Calculated properties

Compound & Space group & Case & Method & Maximum local spin moment [μB] & expt. \\
\hline
gadolinium chloride(0001) & P6_3/m & thickness t = 4.0 Å & r2SCAN meta-GGA & 6.760 & - \\
Li2CrF6 & P42/mnm & (100) surface, 9.1 Å film & DFT (PBEsol) & 1.599 & - \\
Cu2MgO3(100) & Pmmn & thickness t = 8.1 Å & DFT (PBEsol) & 0.000 & - \\
Mn3Sn & P6_3/mmc & - & DFT (PBEsol) & 1.616 & ordered moment 3 μB (for Mn, by neutron diffraction) \\